Q: What does vdW-DF2 give for L21 Co2FeGe?
A: The magnetic moment is 1.4 μB/atom.
Measurements on it find a saturation moment per atom of 1.435 μB (full-Heusler).

Task: estimate the r2SCAN with spin-orbit coupling result for melilite-type Sr2CdGe2OS6 (using the r²SCAN-relaxed structure).
Answer: computed band gap 2.9 eV
Experiment gives Sr2CdGe2OS6 (P-421m) a band gap of 3.13 eV (powder, 295 K, diffuse reflectance).

Q: What does r2SCAN+D3 give for sphalerite-type cadmium(II) telluride?
A: The electronic permittivity is 7.49.
Measurements on it find an electronic permittivity of 7.2 (optical dielectric constant).

Task: estimate the DFT-r2SCAN result for KZn4(BO3)3 (P2/c).
Answer: computed band gap 3.4 eV

Q: What does RPBE give for zero-dimensional perovskite Cs4PbBr6 (R-3c)?
A: The lattice constant a is 14.660 Å and the lattice constant c is 18.075 Å.
Experiment gives it a = 13.695, c = 17.303 Å (single crystal, single-crystal X-ray diffraction).

Q: What does DFT-HSE06 give for K4Nb2S11 (Pca21) (on the r2SCAN+rVV10 structure)?
A: The computed band gap is 2.3 eV.

Q: What does optB86b-vdW give for Cs2HgSn3S8 (P2_12_12_1)?
A: The lattice constant a is 7.676 Å, the lattice constant b is 12.154 Å and the lattice constant c is 18.028 Å.
In experiments on it, a = 7.667, b = 12.341, c = 17.901 Å (293 K, diffraction, on the paper's own axes).

Q: What does vdW-DF3-opt2 give for D023 hafnium trialuminide?
A: The formation energy is -0.4 eV/atom.
In experiments on it, the formation enthalpy is -148 kJ/mol (powder, 300 K, high-temperature direct drop calorimetry).